Computed values

We ran DFT-r2SCAN on Rb2O (P-6) and found that its calculated direct gap E_g^dir is 2.15 eV.

In experiments on Cu2Mn3O8 (C2/m), the volume is 10.04 Å³/atom (diffraction). We ran DFT-r2SCAN on Cu2Mn3O8 (C2/m) and found that its average volume per atom is 11.0 Å³ per atom.

We ran r²SCAN+D4 on C3S2Cl4 (P21/m) and found that its enthalpy of formation is -0.05 eV/atom.

We ran r²SCAN+rVV10 on RbAlMoI7 (C2/m) and found that its calculated electronic band gap is 1.86 eV.

When HgMoF3 (Pm-3m) is calculated with DFT-PBE, the average volume per atom is 15.5 Å³ per atom.

We ran r²SCAN+U on LiMgNiF6 (Cmm2) and found that its crystal density is 3.57 g cm⁻³.

When U3Co3Sb4 (I-43d) is calculated with DFT-r2SCAN, the crystal density is 11.09 g cm⁻³, the energy relative to the most stable decomposition products is -6 meV atom⁻¹, the atomization energy per atom is 4.55 eV/atom and the DOS at E_F is 0.37 per eV per atom.

We ran DFT-r2SCAN on Ta4Co5As5 (I-4) and found that its crystal density is 10.43 g cm⁻³, its energy relative to the most stable decomposition products is -50 meV atom⁻¹ and its atomization energy per atom is 5.43 eV/atom.

When BaS4O13 (C2/c) is calculated with G0W0 from r²SCAN, before the exciton, the calculated E_g (G0W0, no excitonic correction) is 9.09 eV.

When CsCuO2 (Cmcm) is calculated with DFT-r2SCAN, the magnetic moment per atom is 0.00 μB/atom.

When HgReF6 (P4/m) is calculated with DFT-r2SCAN, the enthalpy of formation is -1.97 eV/atom.

When TlNiBr3 (P63/mmc) is calculated with r²SCAN+rVV10, the highest magnetic moment on any atom is 1.46 Bohr magnetons, the saturation magnetization is 0.00 T and the energy change from FM to the most stable non-FM ordering is -146 meV per magnetic atom.

We ran r²SCAN+U on Li5Fe3O8 (F222) and found that its highest magnetic moment on any atom is 3.95 Bohr magnetons, its saturation magnetization is 0.25 T, its Fermi-level spin polarization magnitude is 100 % and its energy change from FM to the most stable non-FM ordering is -13 meV per magnetic atom.

When I-AuBr (I41/amd) is calculated with r²SCAN+D4, the magnetic moment per atom is 0.00 μB/atom.

We ran r²SCAN+D4 on Te7SCl2 (P1) and found that its crystal density is 4.58 g cm⁻³ and its energy relative to the most stable decomposition products is 71 meV atom⁻¹.

We ran an optimally tuned hybrid with spin-orbit coupling on Rb2SiF6 (Fm-3m) and found that its calculated electronic band gap is 13.41 eV.

When Na4AgSn4 (I41/a) is calculated with DFT-r2SCAN, the magnetic moment per atom is 0.00 μB/atom.

We ran r²SCAN+rVV10 on PtPb2 (Fm-3m) and found that its magnetic moment per atom is 0.00 μB/atom.

When YC7I2 (C2/m) is calculated with r²SCAN+rVV10, the average volume per atom is 17.4 Å³ per atom.

We ran DFT-r2SCAN on TlNb(CN)3 (P-3m1) and found that its highest magnetic moment on any atom is 0.48 Bohr magnetons, its saturation magnetization is 0.00 T and its energy change from FM to the most stable non-FM ordering is -57 meV per magnetic atom.

When CaZnOS (P63mc) is calculated with r²SCANh, the magnetic moment per atom is 0.00 μB/atom.

When LaB3O6 (C2/c) (no spin) is calculated with DFT-PBE, the enthalpy of formation is -2.75 eV/atom.

When CaNpF6 (P-6m2) is calculated with DFT-r2SCAN, the crystal density is 6.59 g cm⁻³, the energy relative to the most stable decomposition products is 92 meV atom⁻¹ and the atomization energy per atom is 5.46 eV/atom.

When YPdSn (P-62m) is calculated with DFT-r2SCAN, the crystal density is 8.01 g cm⁻³, the energy relative to the most stable decomposition products is 6 meV atom⁻¹, the atomization energy per atom is 4.81 eV/atom and the DOS at E_F is 0.34 per eV per atom.